## WPS5 (#15)
PET-MAD-S 1.6 (machine-learned potential) results
remark: without LO-TO splitting
highest phonon wavenumber at q = 0 (without LO–TO splitting): 527 cm^-1

## AlCuIr (#74)
r²SCAN results
volume per atom: 12.9 Å³/atom

## VTaSnS6 (#162)
LDA results
remark: not the ground state
magnetization M: 0.04 μB/atom

## VPO5 (#135)
DD-r2SCANH results
calculated bandgap energy: 4.57 eV

## Cr2TaCN2 (#156)
LDA results
remark: doubtful: it includes the strain energy of another functional's geometry
E_f: -0.89 eV per atom

## MgSr2GeN (#11)
GGA-PBEsol results
bulk modulus K: 37 GPa

## L12 PdCu3 (Pm-3m), -1.5% uniaxial strain along [110]
PET-OMat-S (machine-learned potential) results
volume per atom: 12.7 Å³/atom
lab value: unstrained PdCu3 (Pm-3m): volume 12.56 Å³/atom (diffraction)

## C6H4ClNO2 (#2), at a pressure of 3 GPa
r2SCAN+rVV10 results
me*: 1.16 m0